Relaxed structures from a DFT study of Ru on Bi's site in SrBi2Ta2O9 (Cmc21)

They can include metastable forms and reference structures, such as a clean host or a free molecule. Learned potentials proposed many of the starting structures, and made any amorphous part.

A periodic cell (Bi15O72RuSr8Ta16, charge +5), relaxed in r2SCAN with forces of up to 0.15 eV/Å left:
112
Lattice="0 0 -11.1166 0 11.1055 -5.5583 12.5713 -2.7764 0" pbc="T T T"
Bi 7.711 9.369 -16.565
O 10.54 8.409 -15.495
O 1.697 8.351 -15.415
O 6.289 8.507 -15.185
O 8.627 4.569 -14.07
O 3.963 7.373 -14.105
Ta 10.481 4.165 -13.975
O 0.02 6.69 -14.024
Sr 12.564 6.942 -14.022
Ta 2.084 6.966 -13.996
Bi 5.081 4.043 -13.63
Bi 7.565 6.744 -13.5
Bi 4.955 9.448 -13.419
O 10.43 2.676 -12.73
O 2.233 5.459 -12.731
O 10.392 8.258 -12.74
O 1.696 2.736 -12.644
O 10.879 5.507 -12.624
O 1.708 8.303 -12.631
O 6.32 5.36 -12.336
O 6.279 8.167 -12.298
O 6.029 2.558 -12.139
O 8.601 0.917 -11.311
O 0.028 4.46 -11.326
O 8.631 6.435 -11.298
O 3.977 9.294 -11.337
O 0 9.992 -11.33
Sr 12.552 -1.449 -11.241
Ta 10.399 1.342 -11.223
O 3.908 3.507 -11.188
Ta 1.913 4.182 -11.244
Sr 12.562 4.205 -11.212
Ta 10.535 6.958 -11.239
Ta 2.116 9.72 -11.234
O 4.961 0.533 -10.821
Bi 7.696 4.494 -10.742
Bi 4.987 7.081 -10.683
Ru 5.011 2.194 -10.59
O 10.45 2.839 -9.976
O 2.15 5.605 -9.959
O 2.088 0.032 -9.948
O 1.603 2.816 -9.875
O 10.895 5.615 -9.857
O 1.72 8.376 -9.865
O 10.409 8.403 -9.949
O 10.926 0.04 -9.849
O 6.306 2.815 -9.557
O 6.292 5.604 -9.543
O 6.3 8.371 -9.514
O 3.907 2.004 -9.012
O 8.628 4.551 -8.665
O 8.573 -0.995 -8.623
Ta 10.388 -1.35 -8.47
Ta 2.015 1.391 -8.487
O 12.555 3.921 -8.531
Ta 10.51 4.164 -8.471
O 3.966 7.319 -8.527
O 0.078 1.15 -8.437
Sr 12.564 1.396 -8.407
Ta 2.102 6.958 -8.447
Sr 0.011 9.724 -8.428
Bi 7.571 6.728 -8.009
Bi 4.972 9.495 -7.923
Bi 7.694 1.21 -7.71
Bi 5.02 4.088 -7.678
O 2.266 -0.052 -7.195
O 10.425 2.694 -7.197
O 2.126 5.479 -7.179
O 10.457 8.28 -7.157
O 10.84 -0.051 -7.084
O 1.851 2.734 -7.081
O 10.777 5.503 -7.061
O 1.671 8.269 -7.092
O 6.303 -0.136 -6.798
O 6.312 8.155 -6.778
O 6.346 2.685 -6.699
O 6.333 5.477 -6.711
O 8.622 1.036 -5.788
O 0.005 4.387 -5.782
O 12.57 7.137 -5.763
O 3.915 9.173 -5.834
Sr 0.022 1.411 -5.673
Ta 10.535 1.39 -5.661
O 4.013 3.896 -5.702
Ta 2.108 4.167 -5.658
O 8.578 6.752 -5.667
Ta 10.481 6.912 -5.656
Sr -0.001 6.951 -5.651
Ta 2.092 9.691 -5.681
Bi 7.521 -1.294 -5.147
Bi 5.048 1.509 -5.073
Bi 7.597 4.353 -5.08
Bi 4.941 7.137 -5.149
O 2.115 0.073 -4.404
O 10.491 2.846 -4.393
O 2.101 5.625 -4.383
O 10.867 0.048 -4.304
O 1.709 2.825 -4.31
O 10.855 5.578 -4.289
O 6.288 0.065 -3.971
O 6.32 2.9 -3.902
O 6.223 5.616 -3.909
O 12.563 -1.623 -2.98
O 3.959 1.792 -3.043
Ta 10.524 -1.379 -2.885
O 8.639 -0.928 -2.943
Ta 2.116 1.402 -2.889
Sr 12.565 1.395 -2.905
Bi 7.599 1.012 -2.303
O 2.123 -0.081 -1.628
O 10.906 -0.03 -1.506
O 6.427 -0.361 -1.168

A periodic cell (Bi15O72RuSr8Ta16, charge +4, atomic moments summing to 0.9 μB), relaxed in r2SCAN with forces of up to 0.21 eV/Å left:
112
Lattice="0 0 -11.1166 0 11.1055 -5.5583 12.5713 -2.7764 0" pbc="T T T"
Bi 7.714 9.367 -16.574
O 10.541 8.408 -15.498
O 1.695 8.352 -15.413
O 6.285 8.521 -15.195
O 8.629 4.569 -14.055
O 3.962 7.374 -14.102
Ta 10.481 4.169 -13.975
O 0.022 6.686 -14.029
Ta 2.086 6.962 -13.995
Sr 0 9.73 -14.016
Bi 5.058 4.032 -13.607
Bi 7.565 6.739 -13.495
Bi 4.953 9.454 -13.42
O 10.435 2.681 -12.727
O 2.226 5.462 -12.726
O 10.402 8.26 -12.74
O 1.711 2.735 -12.638
O 10.888 5.509 -12.622
O 1.704 8.3 -12.63
O 6.312 5.382 -12.331
O 6.278 8.177 -12.302
O 6.039 2.577 -12.157
O 8.604 0.927 -11.31
O 0.027 4.459 -11.331
O 8.634 6.456 -11.309
O 3.972 9.294 -11.344
O 0.005 9.989 -11.328
Sr 12.555 -1.445 -11.233
Ta 10.405 1.345 -11.223
O 3.916 3.558 -11.161
Ta 1.921 4.176 -11.232
Sr 12.564 4.202 -11.208
Ta 10.521 6.957 -11.24
Ta 2.111 9.722 -11.238
O 4.87 0.535 -10.864
Bi 7.7 4.459 -10.765
Bi 5.01 7.067 -10.693
Ru 4.98 2.18 -10.599
O 10.456 2.839 -9.97
O 2.141 5.606 -9.954
O 2.088 0.033 -9.947
O 1.588 2.818 -9.873
O 10.891 5.614 -9.855
O 1.721 8.377 -9.862
O 10.421 8.404 -9.949
O 10.927 0.043 -9.85
O 6.305 5.593 -9.552
O 6.29 2.796 -9.549
O 6.307 8.369 -9.518
O 3.919 1.979 -8.933
O 8.587 -0.994 -8.627
O 8.63 4.547 -8.632
Ta 10.403 -1.35 -8.469
Ta 2.044 1.402 -8.49
O 12.56 3.921 -8.529
Ta 10.501 4.167 -8.467
O 3.966 7.311 -8.527
O 0.073 1.151 -8.441
Sr 12.564 1.397 -8.405
Ta 2.1 6.961 -8.446
Sr 0.01 9.726 -8.431
Bi 7.579 6.699 -8.013
Bi 4.982 9.487 -7.929
Bi 7.685 1.223 -7.719
Bi 5.021 4.07 -7.721
O 2.256 -0.053 -7.192
O 10.43 2.696 -7.192
O 2.123 5.481 -7.174
O 10.463 8.28 -7.16
O 10.841 -0.049 -7.081
O 1.829 2.737 -7.076
O 10.797 5.505 -7.06
O 1.667 8.271 -7.089
O 6.302 -0.129 -6.807
O 6.316 8.141 -6.778
O 6.353 2.695 -6.695
O 6.334 5.465 -6.716
O 8.623 1.04 -5.793
O 0.001 4.392 -5.774
O 3.912 9.165 -5.84
O 0.001 9.917 -5.76
Sr 0.023 1.407 -5.679
Ta 10.536 1.393 -5.659
O 4.008 3.876 -5.715
Ta 2.116 4.164 -5.659
O 8.589 6.751 -5.684
Ta 10.489 6.913 -5.658
Ta 2.095 9.691 -5.679
Sr 0.002 6.948 -5.65
Bi 7.519 -1.283 -5.141
Bi 5.043 1.519 -5.081
Bi 7.578 4.349 -5.089
Bi 4.956 7.122 -5.149
O 2.115 0.072 -4.403
O 10.485 2.847 -4.389
O 2.107 5.623 -4.382
O 10.871 0.049 -4.303
O 1.707 2.826 -4.306
O 10.859 5.58 -4.286
O 6.281 0.069 -3.974
O 6.308 2.905 -3.911
O 6.239 5.632 -3.92
O 12.568 -1.619 -2.978
O 8.643 -0.928 -2.954
O 3.956 1.777 -3.046
Ta 10.518 -1.376 -2.886
Ta 2.113 1.398 -2.889
Sr 0 4.171 -2.898
Bi 7.569 1.038 -2.282
O 2.118 -0.084 -1.627
O 10.907 -0.031 -1.505
O 6.435 -0.377 -1.174

A periodic cell (Bi15O72RuSr8Ta16, charge +5), relaxed in r2SCAN with forces of up to 0.16 eV/Å left:
112
Lattice="0 0 -11.1166 0 11.1055 -5.5583 12.5713 -2.7764 0" pbc="T T T"
O 10.344 8.43 -15.53
O 1.69 8.379 -15.41
O 6.332 8.365 -15.101
O 8.58 4.572 -14.119
O 3.94 7.375 -14.113
Ta 10.425 4.21 -13.995
O 0.004 6.701 -14.039
Ta 2.061 6.972 -14.004
Sr 0.001 9.767 -14.013
Bi 7.505 6.757 -13.547
Bi 4.907 9.458 -13.47
O 10.438 2.74 -12.7
O 2.227 5.487 -12.703
O 10.371 8.294 -12.725
O 1.848 2.796 -12.59
O 10.815 5.548 -12.63
O 1.686 8.313 -12.628
O 6.242 5.404 -12.381
O 6.508 2.696 -12.333
O 6.233 8.19 -12.296
O 3.925 9.39 -11.378
O 0.03 4.468 -11.251
O 8.575 6.516 -11.281
O 12.504 7.19 -11.301
Sr 12.551 -1.382 -11.209
O 8.436 1.135 -11.213
Ta 10.248 1.408 -11.213
Ta 1.847 4.239 -11.222
Sr 12.496 4.256 -11.232
Ta 10.497 6.982 -11.229
Ta 2.054 9.739 -11.231
Ru 5.997 1.491 -11.026
O 4.34 1.669 -11.039
Bi 7.623 4.58 -10.757
Bi 7.679 -1.473 -10.677
Bi 4.914 7.109 -10.692
O 10.447 2.881 -9.961
O 2.284 5.633 -9.956
O 2.089 0.069 -9.887
O 10.814 0.102 -9.879
O 1.67 8.39 -9.87
O 10.432 8.434 -9.935
O 6.314 0.105 -9.836
O 6.569 2.642 -9.758
O 1.833 2.865 -9.84
O 10.847 5.633 -9.848
O 6.209 5.638 -9.579
O 6.225 8.415 -9.544
O 12.478 -1.567 -8.562
O 8.563 -0.982 -8.624
O 8.593 4.594 -8.631
O 0.006 6.703 -8.564
Ta 10.502 -1.352 -8.459
Ta 10.46 4.213 -8.466
O 3.92 7.49 -8.508
Ta 2.193 1.443 -8.425
Sr 12.513 1.397 -8.406
Ta 2.031 6.997 -8.433
Sr 12.566 7.018 -8.419
O 3.978 1.765 -8.159
Bi 7.482 6.775 -7.945
Bi 4.906 9.468 -7.932
Bi 7.603 1.124 -7.833
Bi 4.925 3.925 -7.797
O 10.441 2.747 -7.179
O 2.11 5.51 -7.178
O 10.418 8.288 -7.167
O 1.989 -0.031 -7.145
O 10.795 -0.009 -7.076
O 1.623 2.768 -7.072
O 10.844 5.53 -7.077
O 1.649 8.316 -7.071
O 6.262 -0.167 -6.799
O 6.359 2.692 -6.76
O 6.21 5.486 -6.737
O 6.284 8.301 -6.744
O 8.577 1.068 -5.838
O 3.942 3.801 -5.816
O 8.568 6.59 -5.763
O 3.912 9.279 -5.809
Sr 12.562 -1.365 -5.657
Ta 10.475 1.42 -5.673
O 12.539 1.661 -5.732
Ta 2.043 4.17 -5.675
Ta 10.452 6.939 -5.668
O 12.536 7.212 -5.712
Sr 12.549 4.202 -5.636
Ta 2.072 9.758 -5.645
Bi 7.484 -1.398 -5.255
Bi 7.58 4.369 -5.263
Bi 5.013 1.474 -5.245
Bi 4.941 7.16 -5.205
O 2.023 0.075 -4.358
O 10.417 2.853 -4.369
O 2.113 5.624 -4.381
O 10.808 0.081 -4.298
O 1.69 2.842 -4.289
O 10.842 5.608 -4.289
O 6.32 0.072 -4.088
O 6.336 2.837 -4.022
O 6.182 5.555 -3.978
O 3.97 1.744 -3.123
O 8.585 -0.964 -3.002
O 12.531 -1.508 -2.885
Ta 10.481 -1.351 -2.871
Ta 2.145 1.435 -2.885
Sr 12.513 1.405 -2.917
Bi 7.696 1.089 -2.758
Bi 5.133 4.054 -2.677
O 2.088 -0.036 -1.599
O 10.764 0.033 -1.484
O 6.349 0.142 -1.24

A periodic cell (Bi15O72RuSr8Ta16, charge +4, atomic moments summing to 0.9 μB), relaxed in r2SCAN with forces of up to 0.12 eV/Å left:
112
Lattice="0 0 -11.1166 0 11.1055 -5.5583 12.5713 -2.7764 0" pbc="T T T"
O 10.387 8.417 -15.523
O 1.694 8.376 -15.41
O 6.323 8.392 -15.111
O 8.591 4.561 -14.105
O 3.948 7.381 -14.113
Ta 10.434 4.212 -13.998
O 0.021 6.698 -14.035
Ta 2.074 6.973 -14.004
Sr 0.002 9.771 -14.008
Bi 7.52 6.759 -13.53
Bi 4.931 9.48 -13.475
O 10.463 2.745 -12.694
O 2.245 5.481 -12.705
O 10.41 8.302 -12.722
O 1.849 2.796 -12.588
O 10.825 5.551 -12.631
O 1.694 8.307 -12.625
O 6.404 2.66 -12.378
O 6.25 5.398 -12.384
O 6.246 8.199 -12.304
O 3.932 9.399 -11.378
O 8.579 6.56 -11.322
O 12.514 7.175 -11.287
Sr 12.558 -1.389 -11.209
O 8.46 1.145 -11.228
Ta 10.267 1.412 -11.216
Ta 1.854 4.241 -11.223
Sr 12.495 4.269 -11.223
O 0.04 4.482 -11.244
Ta 10.476 6.983 -11.228
Ta 2.059 9.735 -11.23
O 4.206 1.55 -11.098
Ru 5.86 1.458 -11.04
Bi 7.639 4.52 -10.782
Bi 7.645 -1.417 -10.695
Bi 4.948 7.105 -10.707
O 2.305 5.628 -9.958
O 2.087 0.061 -9.885
O 10.827 0.103 -9.878
O 10.454 2.88 -9.948
O 1.685 8.386 -9.867
O 10.443 8.436 -9.93
O 6.312 0.135 -9.788
O 6.395 2.681 -9.788
O 1.844 2.866 -9.843
O 10.824 5.631 -9.843
O 6.246 5.64 -9.595
O 6.24 8.421 -9.551
O 12.498 -1.556 -8.565
O 8.58 -0.999 -8.631
O 8.591 4.573 -8.558
O 0.024 6.699 -8.568
Ta 10.496 -1.35 -8.465
Ta 10.444 4.211 -8.455
O 3.931 7.478 -8.511
Ta 2.175 1.439 -8.423
Sr 12.514 1.398 -8.397
Ta 2.04 6.989 -8.434
Sr 12.567 7.01 -8.427
O 3.96 1.767 -8.146
Bi 7.491 6.761 -7.966
Bi 4.912 9.456 -7.953
Bi 7.631 1.163 -7.866
Bi 4.931 3.907 -7.832
O 10.454 2.742 -7.166
O 2.12 5.502 -7.18
O 10.425 8.29 -7.163
O 1.986 -0.036 -7.145
O 10.802 -0.008 -7.074
O 1.615 2.765 -7.068
O 10.871 5.528 -7.075
O 1.663 8.309 -7.071
O 6.293 -0.146 -6.813
O 6.358 2.697 -6.773
O 6.214 5.483 -6.752
O 6.287 8.293 -6.758
O 8.586 1.056 -5.799
O 3.942 3.784 -5.83
O 8.587 6.571 -5.766
O 3.918 9.28 -5.806
Sr 12.558 -1.376 -5.657
Ta 10.465 1.411 -5.665
O 12.554 1.664 -5.727
Ta 2.047 4.165 -5.675
Ta 10.46 6.938 -5.672
O 12.549 7.207 -5.721
Sr 12.557 4.195 -5.637
Ta 2.079 9.752 -5.647
Bi 5.013 1.485 -5.259
Bi 7.575 4.379 -5.279
Bi 7.504 -1.348 -5.24
Bi 4.956 7.167 -5.204
O 2.032 0.072 -4.359
O 10.438 2.848 -4.36
O 2.129 5.621 -4.38
O 10.835 0.073 -4.294
O 1.69 2.839 -4.288
O 10.856 5.603 -4.288
O 6.309 0.082 -4.072
O 6.331 2.844 -4.034
O 6.194 5.561 -3.988
O 3.964 1.749 -3.134
O 8.597 -0.948 -2.995
O 12.545 -1.52 -2.879
Ta 10.476 -1.344 -2.87
Ta 2.14 1.43 -2.887
Sr 12.522 1.407 -2.923
Bi 7.655 1.138 -2.722
Bi 5.129 4.055 -2.679
O 2.097 -0.042 -1.6
O 10.792 0.035 -1.482
O 6.34 0.103 -1.209

A periodic cell (Bi15O72RuSr8Ta16, charge +3), relaxed in r2SCAN with forces of up to 0.16 eV/Å left:
112
Lattice="0 0 -11.1166 0 11.1055 -5.5583 12.5713 -2.7764 0" pbc="T T T"
Bi 7.75 9.254 -16.591
O 10.571 8.432 -15.493
O 1.717 8.367 -15.408
O 6.319 8.462 -15.192
O 0.052 6.695 -14.06
O 3.986 7.373 -14.11
Ta 10.492 4.175 -13.975
O 8.643 4.536 -14.003
Ta 2.104 6.964 -13.998
Sr 0.03 9.748 -14.007
Bi 5.029 3.989 -13.576
Bi 7.573 6.708 -13.506
Bi 4.972 9.441 -13.423
O 10.513 2.696 -12.725
O 2.235 5.468 -12.73
O 10.464 8.263 -12.732
O 1.76 2.737 -12.629
O 10.927 5.516 -12.622
O 1.728 8.294 -12.628
O 6.309 5.392 -12.323
O 6.302 8.171 -12.31
O 6.094 2.609 -12.189
O 3.993 9.29 -11.37
O 8.635 1.025 -11.321
O 0.065 4.444 -11.328
O 8.662 6.47 -11.307
O 0.052 9.985 -11.317
Sr 0.016 1.348 -11.219
Ta 10.449 1.359 -11.223
O 3.969 3.645 -11.176
Ta 1.982 4.178 -11.221
Ta 10.524 6.948 -11.239
Sr 0.021 6.973 -11.201
Ta 2.126 9.726 -11.236
O 4.709 0.571 -10.957
Bi 7.685 4.39 -10.79
Bi 5.043 7.051 -10.712
Ru 4.966 2.162 -10.62
O 10.514 2.851 -9.967
O 2.142 5.626 -9.952
O 10.477 8.408 -9.951
O 2.112 0.038 -9.939
O 1.631 2.822 -9.871
O 10.937 0.059 -9.842
O 10.921 5.62 -9.846
O 1.753 8.384 -9.85
O 6.298 2.815 -9.555
O 6.325 5.581 -9.563
O 6.334 8.355 -9.521
O 3.957 1.97 -8.837
O 8.65 4.526 -8.64
Ta 10.454 -1.342 -8.45
O 8.632 -0.98 -8.54
O 0.095 1.167 -8.45
Ta 2.102 1.415 -8.482
Ta 10.52 4.172 -8.467
O 0.009 6.719 -8.502
O 3.993 7.295 -8.519
Sr 0.029 4.183 -8.406
Ta 2.133 6.97 -8.438
Sr 0.031 9.734 -8.428
Bi 7.609 6.666 -8.04
Bi 5.033 9.492 -7.926
Bi 5.06 4.024 -7.778
Bi 7.713 1.195 -7.743
O 2.268 -0.053 -7.187
O 10.455 2.7 -7.19
O 2.14 5.481 -7.177
O 10.545 8.296 -7.167
O 10.901 -0.035 -7.067
O 1.827 2.741 -7.066
O 1.693 8.281 -7.078
O 10.782 5.517 -7.049
O 6.313 -0.124 -6.814
O 6.332 8.108 -6.785
O 6.395 2.694 -6.67
O 6.388 5.431 -6.73
O 8.658 1.026 -5.812
O 0.024 4.418 -5.757
O 3.943 9.156 -5.818
Sr 0.054 1.403 -5.677
Ta 10.569 1.402 -5.658
O 4.03 3.86 -5.735
Ta 2.155 4.167 -5.661
O 8.611 6.929 -5.704
Ta 10.529 6.937 -5.656
Ta 2.141 9.695 -5.672
O 0.016 9.922 -5.746
Sr 0.022 6.962 -5.647
Bi 7.541 -1.279 -5.137
Bi 5.053 1.498 -5.096
Bi 7.553 4.273 -5.109
Bi 4.981 7.067 -5.147
O 2.168 0.076 -4.402
O 10.491 2.86 -4.389
O 2.153 5.637 -4.393
O 10.906 0.062 -4.296
O 1.742 2.838 -4.3
O 10.846 5.599 -4.28
O 6.283 0.053 -3.985
O 6.311 2.886 -3.928
O 6.278 5.618 -3.942
O 8.673 -0.965 -2.98
O 0.049 1.173 -2.988
O 3.984 1.773 -3.043
Ta 10.536 -1.367 -2.894
Ta 2.13 1.398 -2.885
Sr 0.035 4.176 -2.887
Bi 7.553 1.068 -2.233
O 2.136 -0.086 -1.623
O 10.924 -0.026 -1.504
O 6.485 -0.415 -1.187

A periodic cell (Bi15O72RuSr8Ta16, charge +3), relaxed in r2SCAN with forces of up to 0.19 eV/Å left:
112
Lattice="0 0 -11.1166 0 11.1055 -5.5583 12.5713 -2.7764 0" pbc="T T T"
Bi 7.731 9.298 -16.583
O 10.551 8.421 -15.495
O 1.697 8.359 -15.411
O 6.291 8.498 -15.197
O 3.966 7.378 -14.105
Ta 10.478 4.175 -13.974
O 8.627 4.55 -14.016
O 0.031 6.692 -14.048
Ta 2.09 6.965 -13.997
Sr 0.01 9.746 -14.01
Bi 5.015 3.992 -13.568
Bi 7.562 6.72 -13.496
Bi 4.96 9.45 -13.418
O 10.475 2.696 -12.722
O 2.22 5.474 -12.72
O 10.432 8.264 -12.732
O 1.73 2.74 -12.635
O 10.906 5.516 -12.622
O 1.708 8.3 -12.631
O 6.297 5.394 -12.318
O 6.282 8.175 -12.308
O 6.081 2.613 -12.179
O 3.973 9.295 -11.36
O 8.618 0.989 -11.315
O 0.042 4.451 -11.328
O 8.641 6.471 -11.31
O 0.025 9.986 -11.315
Sr 12.568 -1.434 -11.222
Ta 10.431 1.355 -11.222
O 3.94 3.627 -11.18
Ta 1.959 4.177 -11.221
Sr 0.002 6.975 -11.202
Ta 10.505 6.952 -11.239
Ta 2.108 9.725 -11.235
O 4.736 0.556 -10.927
Bi 7.665 4.395 -10.78
Bi 5.03 7.063 -10.707
Ru 4.95 2.159 -10.612
O 10.484 2.844 -9.963
O 2.093 0.033 -9.932
O 1.603 2.818 -9.873
O 2.13 5.615 -9.944
O 1.73 8.378 -9.855
O 10.445 8.405 -9.948
O 10.928 0.053 -9.846
O 10.896 5.616 -9.849
O 6.306 5.587 -9.556
O 6.276 2.828 -9.546
O 6.319 8.364 -9.518
O 3.931 1.973 -8.837
O 8.609 -0.987 -8.59
O 8.628 4.526 -8.623
Ta 10.43 -1.345 -8.458
Ta 2.078 1.415 -8.482
O 12.563 3.936 -8.508
Ta 10.499 4.171 -8.467
O 3.972 7.305 -8.52
O 0.07 1.162 -8.449
Sr 0.006 4.182 -8.407
Ta 2.112 6.969 -8.438
Sr 0.011 9.731 -8.431
Bi 7.589 6.673 -8.025
Bi 5.013 9.489 -7.925
Bi 5.038 4.033 -7.775
Bi 7.688 1.215 -7.734
O 2.246 -0.045 -7.179
O 10.439 2.702 -7.186
O 2.125 5.487 -7.167
O 10.504 8.294 -7.162
O 10.866 -0.037 -7.073
O 1.803 2.746 -7.071
O 10.78 5.516 -7.055
O 1.672 8.283 -7.083
O 6.3 -0.121 -6.816
O 6.318 8.116 -6.779
O 6.373 2.696 -6.677
O 6.357 5.439 -6.726
O 8.635 1.035 -5.805
O 0.004 4.413 -5.76
O 3.919 9.16 -5.828
O 0.002 9.921 -5.75
Sr 0.032 1.402 -5.682
Ta 10.547 1.4 -5.658
O 4.007 3.848 -5.731
Ta 2.134 4.165 -5.66
O 8.593 6.861 -5.7
Ta 10.502 6.93 -5.656
Ta 2.113 9.695 -5.673
Sr 0.004 6.959 -5.65
Bi 7.529 -1.269 -5.128
Bi 5.039 1.515 -5.093
Bi 7.54 4.307 -5.098
Bi 4.969 7.085 -5.147
O 2.141 0.071 -4.394
O 10.477 2.855 -4.384
O 2.13 5.626 -4.381
O 10.889 0.057 -4.301
O 1.715 2.83 -4.304
O 10.841 5.592 -4.283
O 6.272 0.066 -3.977
O 6.294 2.899 -3.924
O 6.26 5.638 -3.933
O 8.656 -0.947 -2.981
O 0.019 1.164 -2.985
O 3.963 1.777 -3.037
Ta 10.52 -1.368 -2.892
Ta 2.112 1.4 -2.886
Sr 0.016 4.178 -2.889
Bi 7.543 1.072 -2.236
O 2.116 -0.078 -1.616
O 10.911 -0.026 -1.506
O 6.467 -0.408 -1.181
